{"compound": "rhombohedral NaLiClI", "space_group": "R3m", "system": "under 1 GPa pressure", "method": "DFT (LDA)", "atomic volume [Å³/atom]": 22.0}
{"compound": "orthorhombic BiSb3SeTe5", "space_group": "Imm2", "method": "vdW-DF-cx", "remark": "doubtful: it includes the strain energy of another functional's geometry", "enthalpy of formation [eV atom⁻¹]": -0.03}
{"compound": "orthorhombic gold(I) sulfate", "space_group": "Fddd", "method": "r2SCAN+D4", "remark": "without LO-TO splitting", "highest phonon wavenumber at q = 0 (without LO–TO splitting) [cm-1]": 1065}
{"compound": "MgZn4S4Se", "space_group": "R3m", "method": "DFT-PBEsol", "directionally averaged hole effective mass (harmonic mean) [m_e]": 0.524}
{"compound": "tetragonal scandium phosphate", "space_group": "I-4", "method": "DFT-r2SCAN", "atomic volume [Å³/atom]": 21.7, "measured": "ScPO4 (I41/amd): volume 10.50 Å³/atom (diffraction)"}
{"compound": "tetragonal FeTiSbO6", "space_group": "P42nm", "method": "DFT-r2SCAN", "magnetic moment per atom [Bohr magnetons per atom]": 0.00}
{"compound": "monoclinic TiW2Ge3Si3", "space_group": "Cm", "method": "PET-OMAD-S (machine-learned potential)", "lowest ω_opt(Γ) (< 0 if imaginary) [cm-1]": 116.9}
{"compound": "3R-WS2", "space_group": "R3m", "system": "at 1.5 GPa", "method": "optB88-vdW", "remark": "without LO-TO splitting", "highest phonon wavenumber at q = 0 (without LO–TO splitting) [cm-1]": 423, "measured": "WS2 (P63/mmc): highest zone-centre phonon 438 cm⁻¹ (at 300 K, by infrared reflectance, on a pressed pellet)"}
{"compound": "rhombohedral BaNi2As2O8", "space_group": "R-3", "system": "with the lattice vectors of BaNi2P2O8", "method": "DFT-PBEsol", "directionally averaged hole effective mass (harmonic mean) [m_e]": 5.107, "maximum site-projected spin moment [μ_B]": 1.507, "measured": "unstrained BaNi2As2O8 (R-3): ordered moment 2 μB (for Ni, 4.2 K, neutron diffraction)"}
{"compound": "tetragonal HgBi2O6", "space_group": "P42/mnm", "method": "DFT-r2SCAN", "mass density [g cm⁻³]": 9.176, "mean NN distance [Å]": 2.139, "a-axis length [Å]": 4.998, "c-axis length [Å]": 10.36, "mean distance d_avg of the 6 nearest atoms from the Hg site [Å]": 2.297}
{"compound": "rhombohedral InGaPAs", "space_group": "R3m", "system": "(0001) biaxial strain, ε = +1.2%", "method": "DFT (LDA)", "atomic volume [Å³/atom]": 23.9}
{"compound": "rhombohedral BaCaF2Cl2", "space_group": "R-3m", "method": "DFT-PBE", "enthalpy of formation [eV atom⁻¹]": -2.94}